DFT results

half-Heusler SnAuLu / PBEsol+SOC / density of states within about 0.2 eV of the Fermi level: 0.082 states/eV per atom
titanium monoarsenide (TiAs) [P6₃/mmc] / MACE-MPA-0 (machine-learned potential) / volume: 17.6 Å³ per atom
TiMoSi [P-62m] / r2SCAN / density of states within about 0.2 eV of the Fermi level: 0.834 states/eV per atom
MoSnS₄ [P3m1], external pressure of 8 GPa / SCAN / density of states within about 0.2 eV of the Fermi level: 0.176 states/eV per atom
Al₂B₂N₃As [Pmm2], external pressure of 8 GPa / rVV10 / longest distance from As to its first shell of neighbours: 2.002 Å / change in volume: -16.29 %
VNbTaC₂ [R3m] / RPBE+SOC / density of states within about 0.2 eV of the Fermi level: 0.401 states/eV per atom
ordered Ga₀.₅Al₀.₅As₀.₅Sb₀.₅ [P3m1], +1% (0001) biaxial strain / PBEsol / strain normal to the (0001) plane: -0.444 %
Y₃Si₆N₁₁ [P4bm], [001] axis strained uniaxially by +2% / PBE / lattice constant a: 9.934 Å / lattice constant c: 4.986 Å / density: 3.978 g/cm³ / mean distance to the nearest neighbour: 1.826 Å / shortest distance from N to its first shell of neighbours: 1.689 Å / longest distance from N to its first shell of neighbours: 1.782 Å
Al₂CdSiO₆ [P3̄m1] / PBE+D3(BJ) / mean electron effective mass: 0.39 electron masses
VTa₃O₁₀ [Pm], -3% (001) biaxial strain / PBEsol / mean electron effective mass: 3.19 electron masses
Nb₂TaP₃ [Cm], Cm ordering, 25% unlike pairs / PBEsol / formation energy: -1.09 eV per atom
rutile germanium oxide / GW (G₀W₀@PBE) / calculated band gap: 3.05 eV [experiment: band gap 4.68 eV (rutile, 10 K, optical absorption)]
SnMn₃O [P4̄m2] / PBE (remark: doubtful) / formation energy: -0.32 eV per atom
niobium germanium carbide (Nb₂GeC) [P3m1] / LDA / density: 6.878 g/cm³ / mean distance to the nearest neighbour: 2.157 Å / lattice constant a: 3.156 Å / lattice constant c: 7.571 Å / mean distance from the Nb site to its first shell of neighbours: 2.001 Å [experiment: Nb2GeC (P63/mmc): density 7.7 g/cm³ (theoretical density from lattice parameters)]
SnMgGe₂N₄ [Cm] / PBEsol / lattice constant a: 8.929 Å / lattice constant b: 5.576 Å / lattice constant c: 5.118 Å / density: 5.364 g/cm³ / mean distance to the nearest neighbour: 1.909 Å / β of the conventional cell: 123.2 °
Al5BN3P3 [Cm], at 6 GPa / PBEsol / density of states within about 0.4 eV of the Fermi level: 0.087 states/eV per atom
Al₂NP [P3m1], +1% (0001) biaxial strain / PET-OMat-S (machine-learned potential) / lowest optical phonon at the zone centre (negative if imaginary): 146.4 cm⁻¹
Ni₉PtFe₂ [P4/mmm] / PBEsol / density of states within about 0.4 eV of the Fermi level: 1.034 states/eV per atom / spin polarisation near the Fermi level: -53.19 % / largest spin moment on one atom: 2.829 μB
hexagonal boron nitride, [112̄0] axis strained uniaxially by +3% / HSE06@PBE / calculated band gap: 4.66 eV [experiment: unstrained BN (hexagonal, P63/mmc): band gap 5.9 eV (direct)]
SnWO5 [I4mm] / PBEsol / volume: 18.7 Å³ per atom
SnSi₂C₃ [P3m1] / LDA (remark: doubtful: it includes the strain energy of another functional's geometry) / formation energy: 0.53 eV per atom
V₂Te₃ [R3̄] / HSE06 / net magnetic moment: 0.84 μB per atom
PbAu₂Na₂Ge [Cm], +3% (001) biaxial strain / PBE / lattice constant a: 11.20 Å / lattice constant b: 4.768 Å / lattice constant c: 7.691 Å / density: 8.175 g/cm³ / mean distance to the nearest neighbour: 2.833 Å / shortest distance from Pb to its first shell of neighbours: 2.900 Å
Al2AsSb [R3m], +2% biaxial strain in the (11-20) plane / PBE / lattice constant a: 4.279 Å / lattice constant c: 21.16 Å / density: 3.779 g/cm³ / mean distance to the nearest neighbour: 2.565 Å / shortest distance from Sb to its first shell of neighbours: 2.648 Å / longest distance from Sb to its first shell of neighbours: 2.725 Å